Computed values

GaBP2 (space group R3m), +0.5% uniaxial strain along [0001]
functional: MACE-MPA-0 (machine-learned potential)
remark: without LO-TO splitting
top optical phonon: 545 cm-1

Cd1 Cs2 O6 S1 Se1 (space group R3m)
functional: DFT (PBEsol)
mean electron mass: 0.63 m_e

titanium monosilicide (space group Cmmm), ε_biax = +4.5% in the (010) plane, all other strains zero
functional: DFT (PBEsol)
mean distance to the nearest neighbour: 2.743 Å
shortest distance from Ti to its first shell of neighbours: 2.743 Å
longest distance from Ti to its first shell of neighbours: 2.853 Å

LiEuRh (space group Pnma)
functional: PBE+U
largest spin moment on one atom: 6.730 μB

KLaZr2O6 (space group Fm-3m)
functional: r2SCAN meta-GGA
energy of formation: -3.4 eV/atom

Na2Ta2O3S3 (space group R3)
functional: SevenNet-l3i5 (machine-learned potential)
remark: without LO-TO splitting
top optical phonon: 718 cm-1

Ni-Ag-Pt compound NiAgPt2 (space group P4/mmm)
functional: EAM (force field)
elastic constant C44: 94.15 GPa
Poisson's ratio (Hill average): 0.362
longitudinal speed of sound in a polycrystal: 4.377 km/s
transverse speed of sound in a polycrystal: 2.038 km/s
elastic Debye temperature: 282.7 K

NbNiSi (space group F-43m), -2.25% biaxial strain in the (111) plane, other dimensions held
functional: LDA (VWN)
density of states within about 0.2 eV of the Fermi level: 0.853 states/eV per atom
mean Fermi velocity: 3.361 10⁵ m/s

aluminum tantalum chloride AlTaCl8 (space group P2)
functional: PBEsol0
computed band gap: 4.6 eV

manganese phosphorus trisulfide (space group C2/m), uniaxial strain ∥ [010]: +2.25%
functional: PBE0
remark: doubtful: the result may have an error that comes from the set-up or the analysis
largest spin moment on one atom: 4.428 μB
experimental value: unstrained MnPS3 (monoclinic layered, antiferromagnetic, C2/m): ordered moment 4.43 μB (for Mn, neutron powder diffraction)

Pt6AgZn (space group P4/mmm)
functional: PET-OMAD-S (machine-learned potential)
remark: without LO-TO splitting
top optical phonon: 199 cm-1

iron(II) chloride, 2D form
functional: DFT (PBEsol)
net moment: 1.3 μB/atom